{"compound": "Zn2Cu", "space_group": "P4/nmm", "system": "-1.2% biaxial strain in the (001) plane", "method": "HISS", "lowest q = 0 optical phonon frequency ν_opt (minus sign if imaginary) [cm-1]": 82.77}
{"compound": "rhombohedral NaRuF₆", "space_group": "R3̄", "system": "biaxially strained by +1% in the (0001) plane", "method": "DFT-r2SCAN", "mass per unit volume [g/cm³]": 3.353, "average nearest-neighbor distance [Å]": 1.919, "d_min(Ru–first shell) [Å]": 1.867, "longest center-to-vertex distance in the Ru coordination polyhedron [Å]": 1.867}
{"compound": "CdSiP2", "space_group": "I-42d", "method": "r²SCAN0", "computed Eg^dir [eV]": 2.804, "experiment": "smallest direct gap 2.75 eV (chalcopyrite, 300 K, A, B, C transitions unresolved, electroreflectance)"}
{"compound": "tetragonal Y₃Au₂Si", "space_group": "P4/mmm", "system": "cell parameters taken from Y₃Au₂Ga", "method": "rev-vdW-DF2", "DOS within ~0.2 eV of EF [states/eV per atom]": 0.713}
{"compound": "orthorhombic SrAgAl₂Si", "space_group": "Imm2", "method": "DFT-r2SCAN", "DOS within ~0.4 eV of EF [states/eV per atom]": 0.215}
{"compound": "tetragonal BaBiO₂Br", "space_group": "I4mm", "method": "GW (G0W0 from r²SCAN)", "computed band gap [eV]": 2.86}
{"compound": "CsCl-type PdIn", "system": "uniaxially strained by +2.25% along [111]", "method": "DFT-HSE06", "V/N [Å³ per atom]": 17.6}
{"compound": "triclinic Bi₃SbSi₂O₁₀", "space_group": "P1", "method": "MACE-MPA-0+D3(BJ) (machine-learned potential)", "V/N [Å³ per atom]": 14.0}
{"compound": "monoclinic Ba₂CdAl₂O₆", "space_group": "C2/m", "method": "BEEF-vdW", "V/N [Å³ per atom]": 16.5}
{"compound": "orthorhombic Y₂PtAu", "space_group": "Amm2", "method": "DFT-PBEsol", "formation energy from the elements [eV per atom]": -1.06}
{"compound": "monoclinic Y₄Te₃SeS₃", "space_group": "C2", "method": "TM", "remark": "doubtful", "hole eff. mass (directional harmonic avg.) [m₀]": 0.639}
{"compound": "half-Heusler HfCoBi", "space_group": "F-43m", "method": "DFT-r2SCAN", "hole eff. mass (directional harmonic avg.) [m₀]": 0.363}
{"compound": "tetragonal WPtHg", "space_group": "P4/nmm", "system": "cell parameters taken from WPtAg", "method": "DFT-r2SCAN", "remark": "without LO-TO splitting", "highest Γ-point phonon frequency [cm-1]": 228}
{"compound": "Nb5Mo3", "space_group": "P4/mmm", "system": "+2% biaxial strain in the (100) plane", "method": "OFR2", "DOS within ~0.2 eV of EF [states/eV per atom]": 0.863}
{"compound": "monoclinic Ge₆Se₅Te", "space_group": "C2/m", "method": "DFT-PBEsol", "lowest q = 0 optical phonon frequency ν_opt (minus sign if imaginary) [cm-1]": -82.72}
{"compound": "hexagonal CaAlPO", "space_group": "P6₃mc", "system": "cell parameters taken from CaAlAsO", "method": "AM05", "computed Eg^dir [eV]": 2.880}
{"compound": "tetragonal CuAg₂VTe₄", "space_group": "P4̄2m", "method": "DFT-r2SCAN", "formation energy from the elements [eV per atom]": -0.25}
{"compound": "Sc2HfIr2", "space_group": "P-3m1", "method": "DFT-r2SCAN", "lattice parameter along the a axis [Å]": 4.475, "unit-cell edge length c [Å]": 5.679, "mass per unit volume [g/cm³]": 11.01, "average nearest-neighbor distance [Å]": 2.759}
{"compound": "tetragonal Cs₂MgTiTe₄", "space_group": "I4̄2m", "method": "DFT-PBEsol", "formation energy from the elements [eV per atom]": -0.86}
{"compound": "MgNb2O6", "space_group": "Pbcn", "method": "DD-RSH-CAM", "computed Eg^dir [eV]": 6.424, "experiment": "optical gap 4.2 eV (single crystal, 15 K, optical absorption edge)"}
{"compound": "tetragonal MgPtPd₂", "space_group": "P4/mmm", "system": "biaxially strained by +2% in the (001) plane", "method": "LAK", "DOS within ~0.2 eV of EF [states/eV per atom]": 0.850, "mean Fermi velocity ⟨vF⟩ [10⁵ m/s]": 3.961}
{"compound": "orthorhombic Zr₂Mo₂CN₃", "space_group": "Cmmm", "method": "SCAN", "remark": "doubtful: it includes the strain energy of another functional's geometry", "formation energy from the elements [eV per atom]": -0.91}
{"compound": "hexagonal Ta₃AsP₂", "space_group": "P6̄m2", "method": "DFT-r2SCAN", "remark": "doubtful", "phonon resistivity ρph perpendicular to c at T = 300 K [micro-ohm cm]": 31.18, "c-axis resistivity due to electron-phonon scattering at 300 K [micro-ohm cm]": 14.63, "EPC constant λ": 0.082, "electron mean free path (EMFP) at 300 K [nm]": 24.28}
{"compound": "Zr2GaSb3", "space_group": "P-4m2", "system": "+3.6% shear strain between [100] and [001]", "method": "SevenNet-0 (machine-learned potential)", "strain energy Es [meV per atom]": 1.097, "shear stress σs [GPa]": 0.473}